r²SCAN+D3(BJ) gives 4H-SnS2 a photon energy at which the absorption coefficient reaches 10 μm⁻¹ of 2.748 eV, an optical reflectance for 589 nm light of 25.51 %, an index of refraction n for 589 nm light of 3.041, an imaginary part of the refractive index at 589 nm of 0.024, an index of refraction n for 193 nm light of 2.490 and an imaginary part of the refractive index at 193 nm of 2.379. Measurements on SnS2 (P-3m1) find a refractive index of 2.16 (at 589 nm, least principal value).
mBEEF predicts that Co3AgCu2 [P3m1, trigonal] has a density of states within about 0.2 eV of the Fermi energy of 0.721 states/eV per atom, a DOS spin polarization near EF of -61.68 % and a largest atomic spin magnetic moment of 1.890 Bohr magnetons.
PBEsol predicts that SnCd4S2Te3 [I4mm] (on the lattice of SnGe4S2Te3) has a density of states within about 0.2 eV of the Fermi energy of 0.212 states/eV per atom.
r2SCAN gives AuPbSb [F-43m, cubic] (keeping the AuSnSb lattice) a density of states within about 0.2 eV of the Fermi energy of 0.246 states/eV per atom and a mean Fermi velocity ⟨vF⟩ of 7.082 10⁵ m/s.
evGW0@r²SCAN predicts that CsSbN2 [Fd-3m, cubic] (at 4 GPa) has a calculated band gap of 2.4 eV.
BLYP predicts that ScIrFeB2 [I-4m2, tetragonal] has a net spin moment of 0.4 μ_B/atom.
PET-OMat-S (machine-learned potential) predicts that MgNi6As4 [P-6m2, hexagonal] has a bulk modulus B0 of 136 GPa.
r2SCAN predicts that KAlSe2 [I4/mcm, tetragonal] (ε_biax = -1.2% in the (001) plane) has a mean atomic volume of 26 A^3/atom.
PBEsol gives CeLi2Au3 [P4/mmm] a ρ of 12.08 g/cm^3, a mean nearest-neighbour distance of 2.751 Å, a unit-cell edge length a of 3.209 Å, a length of lattice vector c of 9.943 Å and a ⟨d⟩ from the Ce site to its 14 NNs of 3.193 Å.
PET-OMat-S (machine-learned potential) gives Zr2IrCo3Si4 [P-4m2, tetragonal] a lowest zone-centre optic mode frequency (negative when imaginary) of 77.15 cm⁻¹.
WC gives Zr2Si [I4/mmm] a density of states within about 0.2 eV of the Fermi energy of 0.593 states/eV per atom.
r2SCAN gives Pb3Zn4Te7 [Cm] an electron band mass of 0.65 m_e.
LAK predicts that InAlNSb [P3m1, trigonal] has a calculated band gap of 0.0 eV.
r2SCAN predicts that Ta2FeCo2 [Immm, orthorhombic] (keeping the Zr2FeCo2 lattice) has a density of states within about 0.2 eV of the Fermi energy of 0.943 states/eV per atom, a DOS spin polarization near EF of -9.43 % and a largest atomic spin magnetic moment of 2.784 Bohr magnetons.
PBEsol predicts that beta-ZrSi has a formation energy of -1.0 eV atom⁻¹. Measurements on ZrSi (phase not stated) find a formation enthalpy of -155 kJ/mol (298 K).
rev-vdW-DF2 gives Pb2Se3 [R-3c, rhombohedral] a mean atomic volume of 31 A^3/atom.
HSE06 predicts that ordered Sn0.5Si0.5O2 [Cmmm, orthorhombic] has a mean atomic volume of 10 A^3/atom.
DD-RSH-CAM predicts that C6H12 [P2_1/c, monoclinic] (at 1 GPa) has a calculated Eg (direct) of 10.82 eV.
LAK gives TaNb2WSe8 [P-6m2, hexagonal] a density of states within about 0.4 eV of the Fermi energy of 0.530 states/eV per atom.
EAM (force field) predicts that Ti2WPt3 [P3m1, trigonal] (at 3 GPa) has a mean atomic volume of 16 A^3/atom.
G0W0+BSE gives InBrF [C2/m] a refractive index n at 589 nm with electron-hole interaction of 2.182.
HSE06 predicts that ordered Sc0.6In0.2Ga0.2N [Imm2, orthorhombic] (ε_biax = -4.5% in the (001) plane) has a maximum distance from Ga to its first-shell neighbors of 2.158 Å and a lattice strain Δd/d0 of the (001) planes of 2.733 %.
MACE-MPA-0+D3(BJ) (machine-learned potential) predicts that β-ZrNBr has an elastic modulus C11 of 169.7 GPa, an elastic modulus C12 of 78.99 GPa, an elastic modulus C13 of 19.90 GPa, an elastic modulus C33 of 42.42 GPa and an elastic modulus C44 of -0.47 GPa.
RPA@r²SCAN predicts that NiRhF6 [P312] has a formation energy of -1.7 eV atom⁻¹.
vdW-DF2 predicts that BaB2PbO6 [R-3, rhombohedral] has an electron band mass of 1.01 m_e.
r2SCAN gives rock-salt YS [Fm-3m, cubic] a ρ of 4.761 g/cm^3, a mean nearest-neighbour distance of 2.763 Å, a unit-cell edge length a of 5.526 Å and a ⟨d⟩ from the S site to its 6 NNs of 2.763 Å. As measured, it has a density of 4.95 g/cm³ (cubic, theoretical density) and a = 5.487 Å (diffraction).
r2SCAN predicts that Sc2Se3 [Fddd, orthorhombic] (ε_[001] = +3%, uniaxial) has a maximum distance from Se to its first-shell neighbors of 2.779 Å and an average transverse strain of -0.649 %.
r²SCAN+SOC gives Ti4Nb5 [P-3m1, trigonal] a density of states within about 0.2 eV of the Fermi energy of 1.800 states/eV per atom.
PET-MAD-S 1.6 (machine-learned potential) gives Mg3Cu4Al [I4/mmm, tetragonal] a bulk modulus B0 of 85 GPa.
r2SCAN predicts that PbAu2GeO4 [I222, orthorhombic] has an electron band mass of 1.33 m_e.
r2SCAN gives Cu2ZnGeS3Te [P1, triclinic] (P1 configuration, 42% heteroatomic pairs) a ρ of 4.949 g/cm^3, a mean nearest-neighbour distance of 2.318 Å, a unit-cell edge length a of 6.698 Å, a b lattice parameter of 6.732 Å and a length of lattice vector c of 7.735 Å.
PET-OMat-S+D3(BJ) (machine-learned potential) predicts that S [P-1, triclinic] (at 1.5 GPa) has a mean atomic volume of 23 A^3/atom. In experiments on S (Fddd) at ambient pressure, the volume is 25.76 Å³/atom (298 K, diffraction).